Calculations on GaHg₂CuSe₄ (I-4) with HSE06 + spin-orbit coupling yield an electron mass in the lightest direction of 0.055 m_e, an electron mass in the heaviest direction of 0.057 m_e, an electron density of states mass of 0.049 m_e, an effective density of conduction states at 300 K of 2.7e+17 per cm³, a hole mass of 0.68 m_e and a hole mass in the lightest direction of 0.66 m_e. Calculations on FeTaTe3 (P21/m) with HSE06 yield an electron mass in the lightest direction of 0.11 m_e, an electron mass in the heaviest direction of 2.6 m_e, an electron density of states mass of 0.94 m_e, an effective density of conduction states at 300 K of 2.3e+19 per cm³, a hole mass of 0.68 m_e and a hole mass in the lightest direction of 0.41 m_e. Experimentally, SrZn2Sb2 (P-3m1) has a hole mass of 0.56 m_e (powder, 300 K). With HSE06 + spin-orbit coupling, we obtain for SrZn2Sb2 (P-3m1) an electron mass in the lightest direction of 0.085 m_e, an electron mass in the heaviest direction of 5.9 m_e, an electron density of states mass of 0.35 m_e, an effective density of conduction states at 300 K of 5.2e+18 per cm³, a hole mass of 0.24 m_e and a hole mass in the lightest direction of 0.20 m_e. With HSE06 + spin-orbit coupling, we obtain for Ag₃SbSe₄ (I-42m) an electron mass in the lightest direction of 0.085 m_e, an electron mass in the heaviest direction of 0.090 m_e, an electron density of states mass of 0.076 m_e, an effective density of conduction states at 300 K of 5.3e+17 per cm³, a hole mass of 0.70 m_e and a hole mass in the lightest direction of 0.65 m_e. With HSE06, we obtain for C₆O₁₀N₁₀F₂ (P2₁/c) an electron mass in the lightest direction of 20 m_e, an electron density of states mass of 23 m_e, an effective density of conduction states at 300 K of 2.8e+21 per cm³, a hole mass of 40 m_e, a hole mass in the lightest direction of 18 m_e and a hole density of states mass of 19 m_e. Calculations on RuBa₃O₆ (C2/m) with HSE06 yield an electron mass in the lightest direction of 1.7 m_e, an electron mass in the heaviest direction of 14 m_e, an electron density of states mass of 5.6 m_e, an effective density of conduction states at 300 K of 3.3e+20 per cm³, a hole mass of 6.1 m_e and a hole mass in the lightest direction of 3.8 m_e. Calculations on AgCuGeSe3 (Cc) with HSE06 + spin-orbit coupling yield an electron mass in the lightest direction of 0.078 m_e, an electron mass in the heaviest direction of 0.11 m_e, an electron density of states mass of 0.090 m_e, an effective density of conduction states at 300 K of 6.7e+17 per cm³, a hole mass of 0.49 m_e and a hole mass in the lightest direction of 0.20 m_e. Calculations on Bi₃SbTe₆ (R-3m) with HSE06 + spin-orbit coupling yield an electron mass in the lightest direction of 0.13 m_e, an electron mass in the heaviest direction of 1.1 m_e, an electron density of states mass of 0.36 m_e, an effective density of conduction states at 300 K of 5.5e+18 per cm³, a hole mass of 0.16 m_e and a hole mass in the lightest direction of 0.12 m_e. Calculations on Cu₂GeSeS₂ (Imm2) with HSE06 + spin-orbit coupling yield an electron mass in the lightest direction of 0.14 m_e, an electron mass in the heaviest direction of 0.35 m_e, an electron density of states mass of 0.23 m_e, an effective density of conduction states at 300 K of 2.7e+18 per cm³, a hole mass of 0.52 m_e and a hole mass in the lightest direction of 0.24 m_e. Calculations on VO₂(B) (C2/m) with HSE06 yield an electron mass in the lightest direction of 0.76 m_e, an electron mass in the heaviest direction of 10 m_e, an electron density of states mass of 1.4 m_e, an effective density of conduction states at 300 K of 4.1e+19 per cm³, a hole mass of 3.2 m_e and a hole mass in the lightest direction of 1.7 m_e. With HSE06 + spin-orbit coupling, we obtain for CaAs (P-62m) an electron mass in the lightest direction of 0.068 m_e, an electron mass in the heaviest direction of 2.1 m_e, an electron density of states mass of 0.59 m_e, an effective density of conduction states at 300 K of 1.1e+19 per cm³, a hole mass of 0.46 m_e and a hole mass in the lightest direction of 0.37 m_e. With HSE06 + spin-orbit coupling, we obtain for weberite-type Ag₂Te₂O₇ an electron mass in the lightest direction of 0.39 m_e, an electron mass in the heaviest direction of 0.81 m_e, an electron density of states mass of 0.53 m_e, an effective density of conduction states at 300 K of 9.8e+18 per cm³, a hole mass of 5.6 m_e and a hole mass in the lightest direction of 3.7 m_e. Calculations on Bi₂SeS₂ (R-3m) with HSE06 + spin-orbit coupling yield an electron mass in the lightest direction of 0.14 m_e, an electron mass in the heaviest direction of 1.1 m_e, an electron density of states mass of 0.25 m_e, an effective density of conduction states at 300 K of 3.2e+18 per cm³, a hole mass of 0.65 m_e and a hole mass in the lightest direction of 0.59 m_e. With HSE06 + spin-orbit coupling, we obtain for CuGeAsS (R3m) an electron mass in the lightest direction of 0.079 m_e, an electron mass in the heaviest direction of 0.18 m_e, an electron density of states mass of 0.098 m_e, an effective density of conduction states at 300 K of 7.7e+17 per cm³, a hole mass of 0.46 m_e and a hole mass in the lightest direction of 0.36 m_e. With HSE06, we obtain for Bi₂Gd₃O₈ (Cm) an electron mass in the lightest direction of 0.61 m_e, an electron mass in the heaviest direction of 4.3 m_e, an electron density of states mass of 1.6 m_e, an effective density of conduction states at 300 K of 5.3e+19 per cm³, a hole mass of 1.5 m_e and a hole mass in the lightest direction of 0.61 m_e. Calculations on FeSb2O6 (P42/mnm) with HSE06 yield an electron mass in the lightest direction of 0.27 m_e, an electron mass in the heaviest direction of 0.31 m_e, an electron density of states mass of 0.29 m_e, an effective density of conduction states at 300 K of 3.9e+18 per cm³, a hole mass of 8.5 m_e and a hole mass in the lightest direction of 4.2 m_e.